Calculated properties

beta-Sn-type indium monoantimonide, (001) plane strained biaxially by +1.6% / r2SCAN meta-GGA / calculated band gap: 0.00 eV [measured: unstrained InSb (ZnS type, F-43m): band gap 0.17 eV (298 K)]
titanium(IV) oxide(B) [C2/m] / GFN1-xTB (tight binding) / calculated band gap: 2.09 eV [measured: band gap 3.0 eV (TiO2 (B), n-type)]
W3MoTe8 [Pmm2], +3% biaxial strain in the (010) plane, other dimensions held / HSE06@PBE / calculated band gap: 1.01 eV
MoSeTe, sheet, +2.4% uniaxial strain in its plane, at right angles to a shortest lattice vector / GLLB-SC / calculated band gap: 1.54 eV
ordered Hg₀.₂₅Mg₀.₇₅S₀.₅Se₀.₅ [P3m1] / DFT (PBEsol) / calculated band gap: 1.07 eV
CsPbClI2 [P4/mmm] / HSE06@PBE / calculated band gap: 1.99 eV
ordered InAl₀.₅Ga₀.₅O₃ [Cm], (100) plane strained biaxially by -1.5% / PBE+D3(BJ) / calculated band gap: 2.25 eV
WZrSe4 [P-6m2] / GFN1-xTB (tight binding) / calculated band gap: 0.00 eV
ordered AlP₀.₈As₀.₂ [I4̄] / GW (G0W0 from PBE) / calculated band gap: 2.28 eV
zinc-blende Si₀.₅Ge₀.₅ [F4̄3m], shear strain of +2.25% between the [110] and [001] directions / HSE06@PBE / calculated band gap: 0.96 eV [measured: Si0.5Ge0.5 (alloy, amorphous): optical gap 1.45 eV (film, hydrogenated a-Si,Ge:H, about 50 at.% Ge, glow discharge, Tauc plot)]
c-boron monophosphide, +2.4% biaxial strain parallel to (001), zero out-of-plane strain / DFT (PBE) / calculated band gap: 0.96 eV [measured: unstrained BP (zinc blende, F-43m): band gap 2.02 eV (single crystal, 298 K, indirect, photo-emf at Au contact)]
ordered Mg₀.₅Zn₀.₅O [P3m1] / DFT (PBEsol) / calculated band gap: 1.76 eV [measured: Mg0.5Zn0.5O (alloy, P63mc): band gap 4.5 eV (film)]